Calculated properties

Formula, Space group, System, Method, Remark, Result, expt.
In5As4P, Imm2, -, HSEsol, -, electron effective mass 0.03 m_0, -
orthorhombic NbCo2B4, "Immm, #71", -, HSE06, -, lowest zone-centre optic mode frequency (negative when imaginary) 202.1 cm-1, -
monoclinic BiSeBr, "P21/m, #11", [010]–[100] shear strain: +2.25%, rVV10, -, lowest zone-centre optic mode frequency (negative when imaginary) 26.95 cm-1, -
K2SrOsO6, Fm-3m, -, PBEsol, -, mean atomic volume 15.7 Å3/atom, -
orthorhombic Na2HgSiS2Se2, "Fmm2, #42", -, PBEsol, doubtful, ε(0) 10.5, -
tetragonal CaCd2GeSi, "I4mm, #107", keeping the CaAg2GeSi lattice, OFR2, -, electronic density of states near the Fermi level (within about 0.2 eV) 0.372 states/eV per atom, -
rhombohedral SnSb2Se2Te2, "R3m, #160", -, rVV10, without LO-TO splitting, top zone-centre optical mode 167 cm-1, -
monoclinic Cu4Fe2SiGeS8, "Pm, #6", -, HSE06, -, mass density 4.005 g/cc; average distance from each atom to its closest neighbor 2.238 Å; a-axis length 6.182 Å; b lattice parameter 7.503 Å; lattice constant c 6.464 Å; interaxial angle β in the conventional cell 90.12 °, -
tetragonal Au2Bi2O2SSe, "P4mm, #99", -, vdW-DF2, without LO-TO splitting, top zone-centre optical mode 374 cm-1, -
Be2Cd2ZnTe5, R3m, -, PET-OMat-S+D3(BJ) (machine-learned potential), -, ΔE_f -0.27 eV per atom, -
cubic Co2Si, "Fm-3m, #225", +1% biaxial strain parallel to (001), r2SCAN+rVV10, -, mean atomic volume 11.9 Å3/atom, unstrained Co2Si (Pnma): volume 10.89 Å³/atom (diffraction)
hexagonal SrO, "P63/mmc, #194", initialized in the P63/mmc phase, PET-OMAD-S (machine-learned potential), -, bulk modulus B_0 74 GPa, SrO (Fm-3m): bulk modulus 91.2 GPa (adiabatic)